At the SCAN level, Ag2HgS4Si [Pmn21] ((001) plane strained biaxially by -4.5%, remaining dimensions unchanged) shows a calculated band gap of 1.0 eV. According to WC, BaCaN4 [C2] (+4.5% shear strain between [001] and [010]) has a calculated band gap of 0.0 eV. At the rVV10 level, C6H12S2 [P-1] shows a volume of 10 Å³/atom. At the r²SCAN+SOC level, Au2NiSn [R3m] (shear strain of +3.6% between the [1-100] and [0001] directions) shows a density of states within about 0.2 eV of the Fermi level of 0.529 states/eV per atom and a mean Fermi velocity of 6.369 10⁵ m/s. At the HSE06 level, ORb2 [R-3m] shows a calculated smallest direct gap of 1.724 eV. At the EAM (force field) level, Ag10AuPt [Cm] (uniaxially strained by +0.8% along [010]) shows an energy relative to the unstrained cell of 0.515 meV/atom and a uniaxial stress, positive in tension of 1.221 GPa. At the PBEsol level, Mn2ZnGa [I4/mmm] shows a formation energy of 0.0 eV/atom. At the r2SCAN level, RhIn3 [P42/mnm] (at 8 GPa) shows a lattice constant a of 6.903 Å, a lattice constant c of 6.925 Å, a density of 9.004 g/cm³, a mean distance to the nearest neighbour of 2.604 Å, a shortest distance from In to its first shell of neighbours of 2.598 Å and a longest distance from In to its first shell of neighbours of 2.707 Å. As measured, RhIn3 (P42/mnm) at ambient pressure has a = 6.983, c = 7.111 Å (single crystal, single-crystal XRD). At the DD-RSH-CAM+SOC level, Li3GaN2 [Ia-3] shows a calculated smallest direct gap of 4.512 eV. Measurements on Li3GaN2 (Ia-3) find a band gap of 4.15 eV (cubic). According to r²SCAN+rVV10, C7H7NO3Te [P-1] has a volume of 11 Å³/atom. According to mBEEF, Hf5N4 [I4/m] (remark: doubtful: the k-mesh, or the interpolation on it, may be too coarse) has a density of states within about 0.2 eV of the Fermi level of 0.411 states/eV per atom. According to GFN1-xTB (tight binding), CGe6Si6Ta [Cm] has a calculated band gap of 0.0 eV.